{"compound": "Ba2CuAgSb2", "space_group": "P-6m2, No. 187", "system": "1 + 1 superlattice", "method": "WC", "calculated VBM–CBM gap [eV]": 0.00}
{"compound": "lanthanum tantalate", "space_group": "Cmc21, No. 36", "experimental value": "volume 13.70 Å³/atom (diffraction)", "method": "r2SCAN", "mean atomic volume [Å³ per atom]": 13.7}
{"compound": "In2Ga2AsPSb2", "space_group": "P2, No. 3", "system": "1 + 1 superlattice", "method": "r2SCAN", "reflectance (589 nm) [%]": 35.16, "refractive index n (λ = 589 nm)": 3.684, "imaginary refractive index (589 nm)": 0.887, "refractive index n (λ = 193 nm)": 1.037, "imaginary refractive index (193 nm)": 2.400}
{"compound": "Ag2InGaO4", "space_group": "P2/c, No. 13", "system": "2 + 2 superlattice", "method": "r2SCAN", "remark": "doubtful", "orientationally averaged effective hole mass (harmonic average) [m_0]": 0.770}
{"compound": "Ti2TaVN2", "space_group": "P4mm, No. 99", "method": "PET-OMat-S (machine-learned potential)", "mean atomic volume [Å³ per atom]": 12.1}
{"compound": "MnCo3Al2Ga2", "space_group": "P4mm, No. 99", "system": "2 + 2 superlattice", "method": "PBEsol", "calculated VBM–CBM gap [eV]": 0.00}
{"compound": "BaCaO4", "space_group": "Cmme", "system": "2 + 2 superlattice", "method": "OFR2", "calculated VBM–CBM gap [eV]": 2.53}
{"compound": "CeAgOS", "space_group": "P4/nmm, No. 129", "method": "PBEsol", "mean atomic volume [Å³ per atom]": 17.1}
{"compound": "δ-AuSn", "space_group": "P63/mmc, No. 194", "method": "PBEsol", "compression modulus [GPa]": 90}
{"compound": "Cd2In2BiSbSe2", "space_group": "Pm, No. 6", "system": "1 + 1 superlattice", "method": "MVS", "calculated VBM–CBM gap [eV]": 0.49}
{"compound": "Cr3Co", "space_group": "Pm-3n, No. 223", "method": "MS0", "electronic DOS in a window of about ±0.4 eV centered on the Fermi energy [states/eV per atom]": 0.913, "spin polarization ratio near the Fermi energy [%]": 16.29, "largest on-site spin moment [Bohr magnetons]": 1.276}
{"compound": "SnAt2", "system": "two-dimensional (2D) nanosheet, two layers, turned 180°, At over At", "method": "LDA", "electron affinity [eV]": 4.12}